Simulation summary

In experiments on Cs2CdGe3Se8 (P212121), the volume is 31.10 Å³/atom (293 K, diffraction). With vdW-DF2, we obtain for Cs2CdGe3Se8 in P212121 a volume per atom of 35.2 Å³ per atom. Calculations on Na2WO4 (sodium tungstate) in Fd-3m with revPBE+D3 yield an ion-clamped dielectric constant of 2.80.